Computed values

* vanadium dioxide(B) (C2/m, #12): r2SCAN meta-GGA computed band gap 0.0 eV; vs experiment: band gap = 0.6 eV (give or take 0.1, in a phase that strain holds, at an unstated temperature, by infrared spectroscopy and ellipsometry, on a twinned crystal)
* HgZn3S4 (Pm), +3% biaxial strain in the (010) plane, other dimensions held: GGA-PBEsol (remark: without LO-TO splitting) highest optical phonon frequency at Γ 311 1/cm
* Pt-Co-Ni-Al compound PtCoNiAl (P4mm, #99): r2SCAN meta-GGA net magnetization 0.4 μB per atom
* dhcp aluminum (P6₃/mmc, #194), +1% isotropic strain within the (0001) plane: GGA-PBE electronic DOS in a window of about ±0.2 eV centered on the Fermi energy 0.419 states/eV per atom, mean Fermi velocity ⟨vF⟩ 12.92 10⁵ m/s, energy difference ΔE with respect to the unstrained lattice 1.755 meV/atom, mean in-plane stress σ∥ (positive = tensile) 1.702 GPa
* InAlN₂ (indium aluminum nitride) (P3m1, #156), -1.5% [0001] uniaxial strain: GGA-PBEsol average Poisson strain 0.445 %
* InGaN₂ (indium gallium nitride) (Pmn2₁, #31), -1% isotropic strain within the (001) plane: GGA-PBE maximum first-shell Ga–neighbour separation r_max 2.013 Å, strain perpendicular to the (001) plane 0.627 %
* Ge₂ZrSiO₆ (P4/mmm, #123), with the lattice vectors of Ge₂ZrTiO₆: GGA-PBEsol me* 0.24 m_0
* BaSrTi2O6 (P4/mmm): GGA-PBE (remark: doubtful) reciprocal of the direction-averaged inverse hole effective mass 1.167 m_0
* CdHg₂Zn₃Te₆ (cadmium mercury zinc telluride) (Cm, #8): GGA-PBEsol unit-cell edge length a 23.14 Å, b 4.430 Å, c-axis length 7.284 Å, mass density 6.563 g/cm^3, average nearest-neighbor distance ⟨dNN⟩ 2.688 Å, β (conventional cell) 90.03 deg
* HfTiN₂ (hafnium titanium nitride) (C2/m, #12): r2SCAN meta-GGA mass density 9.964 g/cm^3, average nearest-neighbor distance ⟨dNN⟩ 2.170 Å, unit-cell edge length a 11.79 Å, b 3.047 Å, c-axis length 5.259 Å, β (conventional cell) 116.2 deg
* InGaSe₂ (indium gallium selenide) (R3m, #160), +3.6% [112̄0] uniaxial strain: SevenNet-l3i5+D3(BJ) (machine-learned potential) volume per atom 27 Å3/atom
* lanthanum yttrium oxide (LaYO₃) (P3m1, #156): SevenNet-0 (machine-learned potential) volume per atom 15 Å3/atom
* double perovskite CaBa₂TeO₆: GGA-PBE static relative permittivity 22
* AgScV₂O₆ (silver scandium vanadium oxide) (P4/mmm, #123): GGA-PBE electronic DOS in a window of about ±0.2 eV centered on the Fermi energy 0.336 states/eV per atom, spin polarisation near the Fermi level 75.77 %
* double perovskite TaLa₂NaO₆: optB88-vdW (remark: doubtful: it includes the strain energy of another functional's geometry) formation energy from the elements -3.5 eV/atom
* Sc₃InAl₂N₆ (scandium indium aluminum nitride) (P3m1, #156), external pressure of 4 GPa: GGA-PBE computed lowest direct bandgap 1.379 eV